We ran SevenNet-0+D3(BJ) (machine-learned potential) on HfS7SeSn3 (P3m1, trigonal) and found that its volume is 22.4 A^3/atom.
We ran rigid-ion Morse (force field) on ordered Ba0.5Sr0.5TiO3 (P4mm, tetragonal) (remark: doubtful) and found that its volume is 12.4 A^3/atom.
When ordered Mg0.5Zn0.5S0.625Se0.375 (R3m, rhombohedral) (under biaxial strain of -2% in the (0001) plane) is calculated with DFT (PBEsol), the volume is 21.5 A^3/atom.
We ran optB88-vdW on bcc niobium and found that its volume is 18.1 A^3/atom. In the lab, Nb (Im-3m) shows a volume of 18.07 Å³/atom (diffraction).
When MoN2V (P6_3/mmc, hexagonal) is calculated with AM05, the volume is 9.1 A^3/atom.
When hexagonal WSi2 (P6222) is calculated with r2SCAN meta-GGA, the volume is 13.3 A^3/atom. As measured, WSi2 (I4/mmm) has a volume of 13.48 Å³/atom (diffraction).
When arsenic triselenide (C2/m, monoclinic) is calculated with SevenNet-l3i5+D3(BJ) (machine-learned potential), the volume is 23.1 A^3/atom. When As2Se3 (C2/m) is measured, the volume is 23.13 Å³/atom (diffraction).
When InGa3Al2N6 (Cm) (-3% biaxial strain in the (010) plane) is calculated with PET-OMat-S (machine-learned potential), the volume is 11.5 A^3/atom.
We ran EAM (force field) on ordered W0.25Mo0.75 (P2/m, monoclinic) (uniaxial [001] strain of +2.4%) and found that its volume is 15.9 A^3/atom.
When lanthanum gallate (Imma, orthorhombic) is calculated with r2SCAN+D4, the volume is 11.7 A^3/atom. When LaGaO3 (Pnma) is measured, the volume is 11.74 Å³/atom (diffraction).
When ordered CuS0.5Se0.5 (P3m1, trigonal) (under biaxial strain of -1% in the (100) plane) is calculated with DFT (PBEsol), the volume is 17.5 A^3/atom.
When AuSn2 (I4/mmm, tetragonal) (under biaxial strain of -1.2% in the (001) plane) is calculated with DFT (PBEsol), the volume is 22.7 A^3/atom. Experimentally, unstrained AuSn2 (Pbca) has a volume of 23.88 Å³/atom (diffraction).